DFT results

crystal	space group	case	method	remark	calculated energy gap [eV]	experimental value
HgZn₅S₅Se	P3m1, trigonal	-0.8% [0001] uniaxial strain	M11	-	6.70	-
Hf₄FeZn₃	P4/mmm, tetragonal	spin polarization neglected	HSE06	-	0.00	-
MnRh₂Pd₆	C2/m, monoclinic	-	r2SCAN	not the ground state	0.00	-
Kr	P63/mmc	at 2 GPa	rev-vdW-DF2	-	7.24	Kr (solid, Fm-3m) at ambient pressure: band gap 11.6 eV (single crystal)
Mo₄Te₇Se	Cm, monoclinic	-2.4% (100) biaxial strain	rev-vdW-DF2	-	0.66	-
NaTiS2	P-3m1	at 5 GPa	LDA	-	0.00	-
Sc3AlN4	P21/m	-	r2SCAN	-	0.66	-
C₃₆H₃₂O₄	P1̄, triclinic	-	HSE06+D3(BJ)	-	4.29	-
nickelous oxide (NiO)	R3̄m, rhombohedral	+0.75% [11̄00] uniaxial strain	PBEsol	-	0.72	unstrained NiO (R-3m): band gap 4.0 eV (powder, O K-edge x-ray emission and absorption)
NaCrF₆	Fm3̄m, cubic	keeping the NaMoF₆ lattice	PBEsol	-	0.00	-
CsRbNiH₄	I4̄m2, tetragonal	-	HSE06	-	2.81	-
CsKI₂O₆	Pm, monoclinic	+1.5% (001) biaxial strain	BLYP	-	3.27	-